First-principles data

| Compound | Symmetry | Case | Theory | Remark | Result | experimental value |
|---|---|---|---|---|---|---|
| TiGeO4 | Cmmm | -1% (100) biaxial strain | PW91 | - | volume 10 Å³ per atom | - |
| In3GaN3As | P3m1 | +1% biaxial strain in the (11-20) plane | GFN1-xTB (tight binding) | - | energy relative to the unstrained cell 1.388 meV/atom; mean in-plane stress, positive in tension 1.206 GPa | - |
| Rb6Cl5Br | Cmmm | - | PET-OMAD-S (machine-learned potential) | without LO-TO splitting | top optical phonon 157 cm⁻¹ | - |
| rhombohedral Bi | - | - | PBE | - | volume 37 Å³ per atom | volume = 35.38 Å³/atom (diffraction) |
| AlInSb2 | P-4m2 | -1% (110) biaxial strain | B3LYP | - | theoretical band gap 1.7 eV | - |
| PdPt2Fe | P4/mmm | using the FePt2Ni cell parameters | r²SCAN | - | lowest optical phonon at the zone centre (negative if imaginary) 129.5 cm⁻¹ | - |
| GaAlCu2O4 | P-3m1 | - | PBE | - | density 5.534 g/cm³; mean distance to the nearest neighbour 1.899 Å; lattice constant a 2.946 Å; lattice constant c 11.49 Å; mean distance from the Al site to its 6 nearest neighbours 1.950 Å | - |
| BiCu4As | P4mm | - | LDA | - | density of states within about 0.2 eV of the Fermi level 0.333 states/eV per atom | - |
| Ga4TeSe3 | P2/m | - | PET-MAD-S 1.6+D3(BJ) (machine-learned potential) | - | volume 26 Å³ per atom | - |
| Al2B2N3P | Pmm2 | - | HSE06@PBE | - | theoretical smallest direct gap 2.403 eV | - |
| Ni3Pt3Si2 | Pmmm | - | PBE | - | lattice constant a 3.775 Å; lattice constant b 3.795 Å; lattice constant c 7.218 Å; density 13.13 g/cm³; mean distance to the nearest neighbour 2.591 Å | - |
| NiPtSi | F-43m | - | PW91 | - | density of states at the Fermi level 0.567 states/eV per atom; mean Fermi velocity 7.096 10⁵ m/s | - |
| MoTa | Pm-3m | - | PET-MAD-S 1.6 (machine-learned potential) | - | volume 17 Å³ per atom | - |
| hexagonal diamond Si | P63/mmc | - | GFN1-xTB (tight binding) | without LO-TO splitting | top optical phonon 439 cm⁻¹ | highest zone-centre phonon = 516 cm⁻¹ (4-layer polytype, powder, Raman at room temperature) |
| YSc2N3 | P21/m | - | SevenNet-l3i5 (machine-learned potential) | - | bulk modulus 178 GPa | - |
| MnS2 | Pa-3 | ferromagnetic | PBEsol | - | spin polarisation near the Fermi level -94.60 %; largest spin moment on one atom 1.097 μB | MnS2 (pyrite, Pa-3): ordered moment = 5 μB (for Mn) |
| ZrO2 | Pca21 | - | SevenNet-0 (machine-learned potential) | - | volume 12 Å³ per atom | volume = 11.28 Å³/atom (diffraction) |
| CrVTe4 | P2/m | +1.8% shear strain between [010] and [001] | vdW-DF-cx | - | density of states within about 0.2 eV of the Fermi level 0.751 states/eV per atom; spin polarisation near the Fermi level 68.47 %; largest spin moment on one atom 2.732 μB; energy relative to the unstrained cell 0.635 meV/atom; shear stress 0.438 GPa | - |
| MoSe2 | - | isolated sheet, +1% uniaxial strain along the shortest lattice vector, other dimensions fixed | PBEsol | - | electron affinity 3.8 eV | - |
| L12 Cu3Pt | - | at 7.5 gigapascals | PBEsol | doubtful | density of states within about 0.2 eV of the Fermi level 0.478 states/eV per atom; mean Fermi velocity 5.075 10⁵ m/s | - |
| InGaAlN3 | P3m1 | +2.25% biaxial strain in the (0001) plane, other dimensions held | PBEsol | - | hole mass (harmonic mean over directions) 0.444 m_e; energy relative to the unstrained cell 14.41 meV/atom; mean in-plane stress, positive in tension 8.055 GPa | - |
| MoZrNa2O6 | R3 | - | PBE | doubtful | hole mass (harmonic mean over directions) 3.465 m_e | - |
| TiCl4 | P2/c | -0.8% (001) biaxial strain | PET-MAD-S 1.6+D3(BJ) (machine-learned potential) | - | energy relative to the unstrained cell 0.256 meV/atom; mean in-plane stress, positive in tension -0.212 GPa | - |
| Sn2Ge5Si5 | P1 | - | PET-OMAD-S (machine-learned potential) | - | elastic Debye temperature 326.6 K | - |